formula, space group, system, functional, remark, result, experimental value
Li2Ga2Se3Te, C2, -, r2SCAN+D3(BJ), doubtful: it includes the strain energy of another functional's geometry, enthalpy of formation -0.97 eV per atom, -
VSe2, R-3m, fixed TaSe2 cell, rVV10+SOC, -, magnetic moment per atom 0.34 μB per atom, -
InSnCrF6, P3, -, TM, -, hole effective mass (harmonic mean over directions) 3.814 m_0; largest atomic spin magnetic moment 2.808 μ_B, -
Zr2S2SeTe, P3m1, fixed Pt2S2SeTe cell, r2SCAN+rVV10, -, average nearest-neighbor distance 2.578 angstrom; average of the 6 shortest interatomic distances from the Zr site 2.618 angstrom, -
CsCl-type H4NF, -, -, HSE06, -, average volume per atom 5.9 Å3/atom, H4NF (P63mc): volume = 10.17 Å³/atom (diffraction)
Al5P3BiSb, R3m, -, r2SCAN+rVV10, -, DOS within ~0.2 eV of E_F 0.068 states/eV per atom, -
AlB2P3, P3m1, -, HSE06, -, average volume per atom 14.3 Å3/atom, -
Ga2Al2N3As, Cmm2, on the lattice of Ga2Al2N3P, HSE06, -, calculated energy band gap 0.31 eV, -
CsPN2, Fd-3m, -, HSE06, -, average volume per atom 13.7 Å3/atom, -
Pt2Al, I4/mmm, -, r2SCAN, without LO-TO splitting, highest optical phonon frequency at Γ 353 cm-1, -
GeSi3, P-4m2, -, revPBE0, -, calculated smallest valence-to-conduction band gap at the same k-point 1.932 eV, -
SrGa2S2Se2, Cccm, -, r2SCAN, -, cell parameter a 6.169 angstrom; b lattice parameter 10.74 angstrom; c lattice constant 10.81 angstrom; crystallographic density D_x 4.163 g cm⁻³; average nearest-neighbor distance 2.448 angstrom, -